DFT results

Within PET-OMAD-S (machine-learned potential), AgBiSTe (space group R3m) (remark: without LO-TO splitting) is found to have a highest Γ-point phonon frequency of 184 1/cm.

Cs2CaCd2S4 (space group C2/m) (+2.4% uniaxial strain along [100]) was studied in MACE-MPA-0 (machine-learned potential), where its volume equals 30.7 Å3/atom.

Within DFT-PBEsol, half-Heusler BiCoHf is found to have an elastic stiffness c44 of 59.68 GPa, an isotropic Poisson ratio (VRH) of 0.279, a longitudinal wave velocity of the polycrystalline aggregate of 4.250 km/s, a transverse elastic wave velocity in the polycrystal of 2.353 km/s and a θD^el of 292.5 K.

Within r2SCAN+rVV10, moganite (SiO2) (space group C2/c) (+3% biaxial strain in the (100) plane) is found to have a volume of 12.8 Å3/atom. As measured, unstrained SiO2 (C2/c) has a volume of 12.67 Å³/atom (298 K, diffraction).

Within rev-vdW-DF2, HInSSi2 (space group P3m1) is found to have a volume of 21.0 Å3/atom.

Ag4InSb4Sn3 (space group Pm) was studied in DFT-PBEsol (remark: doubtful: the k-mesh, or the interpolation on it, may be too coarse), where its unit-cell edge length a equals 6.937 Å, its length of lattice vector b equals 5.699 Å and its lattice parameter c equals 7.014 Å.

Au2BO4Sc (space group I-4) was studied in SevenNet-0 (machine-learned potential), where its volume equals 12.8 Å3/atom.

RhTa (space group Pmma) was studied in hybrid DFT (HSE06), where its volume equals 15.6 Å3/atom.

SrSn3Se4 (space group Cmmm) was studied in hybrid DFT (HSE06) (remark: doubtful: the gap is so narrow that the bands may be inverted), where its electron band mass equals 0.07 mₑ.

Within HSE06+D3, HfS3 (space group P21/m) is found to have a unit-cell edge length a of 5.079 Å, a length of lattice vector b of 3.577 Å, a lattice parameter c of 9.121 Å, a crystal density of 5.545 g cm⁻³, a mean nearest-neighbour (NN) spacing of 2.313 Å and a lattice angle β of the conventional cell of 96.87 degrees. In experiments on HfS3 (P21/m), a = 5.114, b = 3.608, c = 8.974 Å (monoclinic ZrSe3-type, powder XRD, on the paper's own axes) and the density is 5.7 g/cm³.

Po2Rb3TaTe2 (space group Fmm2) was studied in r2SCAN+D3(BJ)-ATM, where its heat of formation equals -0.84 eV/atom.

Pt2Y3Zn (space group P4/mmm) was studied in MACE-MPA-0 (machine-learned potential) (remark: without LO-TO splitting), where its highest Γ-point phonon frequency equals 154 1/cm.

Within DFT-PBEsol, As3Ga2N3Sb4 (space group Pmm2) (keeping the Ga2Al4N3As3 lattice) is found to have a density of states within about 0.4 eV of the Fermi energy of 0.345 states/eV per atom.

ordered Mg0.4Zn0.6Te (space group I-4m2) (uniaxial [110] strain of +1.5%) was studied in DFT-PBEsol, where its ΔE vs. the undeformed cell equals 0.651 meV per atom and its uniaxial normal stress (compression negative) equals 0.473 GPa.

N4NbTi2Zr (space group Pmm2) (keeping the HfZrTi2N4 lattice) was studied in HSE12+SOC, where its density of states within about 0.2 eV of the Fermi energy equals 0.322 states/eV per atom.

Heusler Co2GaMn was studied in PBEsol+DMFT, where its largest paramagnetic-state d-shell local moment at long times equals 3.291 μ_B and its max. instantaneous d moment equals 3.503 μ_B.